Simulation summary

1. Al<sub>5</sub>PAs<sub>4</sub> (R3m, #160): PBE bulk modulus 70 GPa
2. ScSbSe<sub>2</sub>Te (R3m, #160): rev-vdW-DF2 bulk modulus 40 GPa
3. Zr<sub>4</sub>AuP (P4/mcc, #124): PBEsol bulk modulus 140 GPa
4. InGa<sub>3</sub>Se<sub>4</sub> (Cm, #8): PET-OMat-S+D3(BJ) (machine-learned potential) bulk modulus 30 GPa
5. Pt12PdAu2 (C2/m): SevenNet-l3i5 (machine-learned potential) bulk modulus 228 GPa
6. Ba<sub>2</sub>Cl<sub>3</sub>F (Pmc2<sub>1</sub>, #26): PBEsol bulk modulus 36 GPa
7. PtNiCu<sub>2</sub> (Cm, #8): PET-OMat-S (machine-learned potential) bulk modulus 179 GPa
8. In<sub>4</sub>Te<sub>2</sub>SeS (Pm, #6): PBE+D3(BJ) bulk modulus 25 GPa
9. InGa<sub>5</sub>P<sub>6</sub> (P3m1, #156): SevenNet-l3i5+D3(BJ) (machine-learned potential) bulk modulus 73 GPa
10. Al<sub>2</sub>AsSb (R3m, #160): PBE bulk modulus 57 GPa
11. Si3GeC2 (Cc): PET-OMat-S (machine-learned potential) bulk modulus 146 GPa
12. Al<sub>4</sub>BSb<sub>3</sub>As<sub>2</sub> (Cm, #8): SevenNet-0 (machine-learned potential) bulk modulus 62 GPa
13. MoGaAs (I4mm, #107): PET-OMat-S (machine-learned potential) bulk modulus 143 GPa
14. BiSbSe2Te (R3m): PBE+D3(BJ) bulk modulus 40 GPa; vs measured: BiSbSe2Te (alloy, R-3m): bulk modulus 46.5 GPa (high-pressure X-ray diffraction)
15. Sn3Si4 (R3m): PET-OMAD-S (machine-learned potential) bulk modulus 58 GPa
16. GeBiSbTe4 (R3m): LDA bulk modulus 43 GPa
17. MgZn<sub>5</sub>GaAl<sub>3</sub>O<sub>12</sub> (Cm, #8): MACE-MPA-0 (machine-learned potential) bulk modulus 159 GPa
18. W<sub>3</sub>MoS<sub>6</sub>O<sub>2</sub> (Cm, #8): PET-MAD-S 1.6+D3(BJ) (machine-learned potential) bulk modulus 58 GPa
19. Hf3ZrN4 (R-3m): PET-MAD-S 1.6 (machine-learned potential) bulk modulus 222 GPa
20. Al<sub>3</sub>GaSb<sub>4</sub> (P-43m, #215): PBE bulk modulus 49 GPa
21. zinc-blende CdSe (F-43m): PBE bulk modulus 45 GPa; vs measured: CdSe (P63mc): bulk modulus 53 GPa
22. Fe2PtNi (Pmmm): EAM (force field) bulk modulus 167 GPa
23. InGaSeTe (C2, #5): MACE-MPA-0 (machine-learned potential) bulk modulus 13 GPa
24. Sc<sub>3</sub>Al<sub>2</sub>N<sub>5</sub> (C2/m, #12): PBEsol bulk modulus 224 GPa